1. TlHgCl3 in Pnma: MS2 atomic volume 28.8 Å³ per atom
2. rock salt EuTe in Fm-3m: BLYP magnetic moment per atom 3.50 μ_B/atom
3. cubic perovskite KMnF3 in Pm-3m: BEEF-vdW lattice parameter a 4.300 angstrom [expt.: a = 4.19 Å (perovskite, cubic or pseudocubic perovskite cell)]
4. CaB4O7 in P2_1/c: revPBE+D3 atomic volume 10.0 Å³ per atom
5. alpha-quartz-type GaAsO4: PBE bulk elastic modulus 34 GPa
6. geversite (PtSb2): LAK E_form -0.47 eV per atom [expt.: formation enthalpy -159.6 kJ/mol (powder, high-temperature direct synthesis calorimetry)]
7. C40 VSi2: optB86b-vdW speed of sound for longitudinal waves 8.95 km s⁻¹, transverse sound velocity 5.64 km s⁻¹, Debye temperature (Θ_D) 792 K [expt.: longitudinal speed of sound 8.76 km/s (by ultrasonic measurement), transverse speed of sound 5.535 km/s (ultrasonic), Debye temperature 665 K (calorimetric, low-temperature specific heat)]
8. Ba(IO3)2·H2O in C2/c: PBE0 calculated band gap 6.07 eV
9. rock-salt PbTe in Fm-3m: optB86b-vdW calculated lowest direct bandgap 0.77 eV [expt.: smallest direct gap 0.32 eV (rocksalt, 300 K, direct)]
10. CrSc3O6 in R-3: PBE+D3 (remark: without LO-TO splitting) ω_max(Γ) 677 cm-1
11. scheelite WCaO4: r²SCAN+D3 highest zone-centre mode frequency (LO/TO splitting included) 928 cm-1
12. cryolite (AlNa3F6): OFR2 E_form -3.10 eV per atom [expt.: formation enthalpy -3305.4 kJ/mol (298 K)]